Simulation summary

We ran PBE+D3(BJ) on zinc germanium nitride [R3m] (at the lattice parameters of ZnSiN2) (remark: without LO-TO splitting) and found that its highest phonon wavenumber at q = 0 (without LO–TO splitting) is 851 cm-1. Measurements on unstrained ZnGeN2 (Pna21) find a highest zone-centre phonon of 785.9 cm⁻¹ (single crystal, polarized micro-Raman).